DFT results

[a learned potential, at 300 K with vibrations, on a structure that the potential relaxed and DFT didn't] Hf3Ir2Si3 (space group Cmcm, #63): volume at 300 K with vibrations by a learned potential = 16.22 Å³ per atom
[a learned potential, at 300 K with vibrations, on a structure that the potential relaxed and DFT didn't] Tb3HgTl2 (space group P4/mmm): volume at 300 K with vibrations by a learned potential = 26.09 Å³ per atom
[a learned potential, at 300 K with vibrations, on a structure that the potential relaxed and DFT didn't] Pd16S7 (space group I-43m, #217): volume at 300 K with vibrations by a learned potential = 15.44 Å³ per atom; vs measured: volume = 15.48 Å³/atom (diffraction)
[a learned potential, at 300 K with vibrations, on a structure that the potential relaxed and DFT didn't] YRu2Si2 (space group I4/mmm, #139): volume at 300 K with vibrations by a learned potential = 16.43 Å³ per atom
[a learned potential, at 300 K with vibrations, on a structure that the potential relaxed and DFT didn't] LiAuSn (space group Pnma, #62): volume at 300 K with vibrations by a learned potential = 18.87 Å³ per atom; vs measured: LiAuSn (P63/mmc): volume = 19.01 Å³/atom (diffraction)
[a learned potential, at 300 K with vibrations, on a structure that the potential relaxed and DFT didn't] BaRh4Sb12 (space group Im-3, #204): volume at 300 K with vibrations by a learned potential = 24.04 Å³ per atom
[a learned potential, at 300 K with vibrations, on a structure that the potential relaxed and DFT didn't] NiMnO2 (space group R-3m, #166): volume at 300 K with vibrations by a learned potential = 9.99 Å³ per atom
[a learned potential, at 300 K with vibrations, on a structure that the potential relaxed and DFT didn't] LaRu4Bi12 (space group Im-3): volume at 300 K with vibrations by a learned potential = 26.63 Å³ per atom
[a learned potential, at 300 K with vibrations, on a structure that the potential relaxed and DFT didn't] Cu2ZnGa (space group Pnma, #62): volume at 300 K with vibrations by a learned potential = 13.27 Å³ per atom
[a learned potential, at 300 K with vibrations, on a structure that the potential relaxed and DFT didn't] La4Te3 (space group I-43d, #220): volume at 300 K with vibrations by a learned potential = 31.14 Å³ per atom
[a learned potential, at 300 K with vibrations, on a structure that the potential relaxed and DFT didn't] LuYCo4 (space group F-43m, #216): volume at 300 K with vibrations by a learned potential = 15.29 Å³ per atom
[a learned potential, at 300 K with vibrations, on a structure that the potential relaxed and DFT didn't] NiGa5 (space group I4/mcm, #140): volume at 300 K with vibrations by a learned potential = 16.15 Å³ per atom